hybrid DFT (HSE06) run on orthorhombic EuMnOSe [Cmc21] finished: theoretical smallest direct gap = 1.86 eV
DFT (r2SCAN) run on TiTaW3 [Cm] finished: mean net atomic charge of Ti from Bader analysis = 1.21 e, mean net atomic charge of Ta from Bader analysis = 0.60 e, mean net atomic charge of W from Bader analysis = -0.60 e
r2SCAN+rVV10 run on monoclinic La4SnBi2Se [P2/m] finished: Drude plasma frequency = 1.50 eV, RMS Fermi velocity = 4.85 ×10⁵ m/s, product of electrical resistivity ρ and carrier mean free path λ = 111 ×10⁻¹⁶ Ω m², minimum plasma frequency = 1.37 eV, maximum plasma frequency = 1.58 eV, figure of merit ρλ along the optimal transport axis = 101 ×10⁻¹⁶ Ω m²
r2SCAN+rVV10 run on orthorhombic Y3BiSb2 [Immm] finished: number of electrons in occupied 4d states per Y atom = 2.0, number of electrons in occupied 6s states per Bi atom = 1.6, occupied Bi 6s band center relative to the Fermi level = -10.82 eV, number of electrons in occupied 6p states per Bi atom = 3.9, occupied Bi 6p band center relative to the Fermi level = -2.18 eV, number of electrons in occupied 5s states per Sb atom = 1.5
DFT (r2SCAN) run on rhombohedral Li6Pt2Cu [R-3m] finished: bandwidth of hyperbolic dispersion = 0.00 eV, average imaginary part of the interband relative permittivity (800–2500 nm) = 14
hybrid DFT (HSE06) run on orthorhombic Sr2MoO4 [Pbca] finished: theoretical band gap E_g = 1.18 eV; vs lab value: Sr2MoO4 (I4/mmm): band gap 0 eV (a metal, no gap)
DFT (r2SCAN) run on ThGeSe [I4/mmm] finished: R at λ = 450 nm = 39 %, R at λ = 550 nm = 34 %, R at λ = 633 nm = 31 %, R at λ = 650 nm = 31 %
DFT (r2SCAN) run on orthorhombic CaCuZn3 [Cmcm] finished: real part of the dielectric function at 633 nm = -21, imaginary part of the dielectric function at 633 nm = 12
DFT (r2SCAN) run on tetragonal MgTi2W [P4/mmm] finished: absorptive part of the interband relative permittivity at 3 eV = 18, absorptive part of the interband relative permittivity at 5 eV = 11
r2SCAN+U+rVV10 run on trigonal Cs2KMnI6 [P-3m1] finished: size of the spin moment per manganese atom with spin-orbit interaction included = 4.44 μB, spin contribution to the total magnetic moment with SOC = 4.06 μB per formula unit
r2SCAN+U shifted to the HSE06 gap run on monoclinic KCeBr3 [C2/m] finished: static index of refraction (electronic only) = 2.14, optical dielectric constant = 4.56, n at 589 nm = 2.14, Δn (long-wavelength limit) = 0.617, Δn at 589 nm = 1.380, energy at which direct absorption first reaches 1 per micrometre = 1.32 eV
DFT (r2SCAN) run on rhombohedral Hf2CrFe3 [R-3m] finished: modulus of rigidity = 78.4 GPa, tensile modulus = 199 GPa, lateral contraction ratio ν = 0.27, density = 11 g cm⁻³, incompressibility K = 144 GPa, universal anisotropy index A^U = 0.13
DFT (r2SCAN) run on Sc2MgHf2 [P-3m1] finished: average Bader volume of Sc = 17.4 Å^3, average Bader volume of Mg = 27.8 Å^3, average Bader volume of Hf = 27.0 Å^3
DFT (r2SCAN) run on orthorhombic Pd5PtAl6 [Immm] finished: elastic stiffness constant C44 = 92.0 GPa, elastic stiffness constant C55 = 30.5 GPa, elastic stiffness constant C66 = 91.9 GPa
r2SCAN+U run on trigonal MgCoF6 [P-31c] finished: average Bader volume of Mg = 4.6 Å^3, average Bader volume of Co = 6.1 Å^3, average Bader volume of F = 12.8 Å^3
DFT (r2SCAN) run on BaInSn [P63/mmc] finished: average Bader volume of Ba = 30.2 Å^3, average Bader volume of In = 32.2 Å^3, average Bader volume of Sn = 42.6 Å^3
r2SCAN+rVV10 run on orthorhombic ordered RbIn0.5Al0.5Se2 [Fddd] finished: mean net atomic charge of Rb from Bader analysis = 0.84 e, mean net atomic charge of In from Bader analysis = 1.05 e, mean net atomic charge of Al from Bader analysis = 2.22 e, mean net atomic charge of Se from Bader analysis = -1.24 e
DFT (r2SCAN) run on monoclinic Ag2(HF)2(HF2)F2 [C2/c] finished: energy above the convex hull = 43 meV atom⁻¹, atomization energy per atom = 3.09 eV atom⁻¹, density = 3.43 g cm⁻³
DFT (r2SCAN) run on RhTiRuSe4 [Cm] finished: electronic density of states at the Fermi level N(E_F) = 0.56 per eV per atom
DFT (r2SCAN) run on monoclinic Ta2V3W6 [C2/m] finished: density of states at the Fermi level with spin-orbit coupling = 0.65 per eV per atom, SOC-corrected cohesive energy = 6.82 eV atom⁻¹
DFT (r2SCAN) run on tetragonal TaCuZn2 [P4mm] finished: wavelength of the dip in R(λ) = 630 nm, reflectivity at the bottom of the spectral dip = 44 %
r2SCAN+rVV10 shifted to the HSE06 gap run on orthorhombic FrLaZnSe3 [Cmcm] finished: energy at which direct absorption first reaches 1 per micrometre = 3.14 eV, theoretical onset energy in excess of the band gap E_g = 0.16 eV, energy at which direct absorption first reaches 10 per micrometre = 3.70 eV, direct-transition absorption coefficient α(589 nm) = 0.00 per μm, ideal solar cell efficiency η (thickness L = 0.5 μm, direct absorption) = 3.3 %
DFT (r2SCAN) run on tetragonal Sc2Hf2Sn2N [I4/mmm] finished: L* = 75, redness (a*) = -3, b* = 3, chroma (C*_ab) = 4
DFT (r2SCAN) run on tetragonal Hf2Ni2Ag [P4/mbm] finished: absorptive part of the interband relative permittivity at 3 eV = 15, absorptive part of the interband relative permittivity at 5 eV = 8.1
hybrid DFT (HSE06) run on Fr2ZnGe [Cmcm] finished: theoretical smallest direct gap = 0.36 eV, theoretical energy gap including spin-orbit interaction = 0.37 eV, theoretical direct band gap with SOC = 0.37 eV
DFT (r2SCAN) run on rhombohedral LiBi(BO3)2 [R-3] finished: number of electrons in occupied 2p states per O atom = 4.9, O 2p-band center vs. VBM (occupied states) = -2.57 eV
DFT (r2SCAN) run on Hf2Fe2Al [Cmmm] finished: average iron spin moment with its induced spin polarisation included = 1.62 μB
DFT (r2SCAN) run on Rb2Cu2CrS4 [P42/mcm] finished: average Bader volume of Rb = 26.4 Å^3, average Bader volume of Cu = 13.9 Å^3, average Bader volume of Cr = 10.1 Å^3, average Bader volume of S = 28.6 Å^3
DFT (r2SCAN) run on orthorhombic CuMnAsS4 [Imma] finished: log-log slope of magnetic moment versus volume = 1.23, incompressibility K = 80.5 GPa
r2SCAN+rVV10 run on TlMnScTe3 [Cmcm] finished: number of electrons in occupied 6s states per Tl atom = 1.9, Tl 6s-band center vs. VBM (occupied states) = -4.89 eV, number of electrons in occupied 6p states per Tl atom = 1.1, number of electrons in occupied 3d states per Mn atom = 5.5, Mn 3d-band center vs. VBM (occupied states) = -3.02 eV, number of electrons in occupied 3d states per Sc atom = 1.7
DFT (r2SCAN) run on rhombohedral Ti3Rh4In [R-3m] finished: number of electrons in occupied 5p states per In atom = 2.5, occupied In 5p band center relative to the Fermi level = -3.28 eV
DFT (r2SCAN) run on orthorhombic TiPt4Al3 [Pmma] finished: L* = 78, redness (a*) = 0.00, b* = 3, chroma (C*_ab) = 3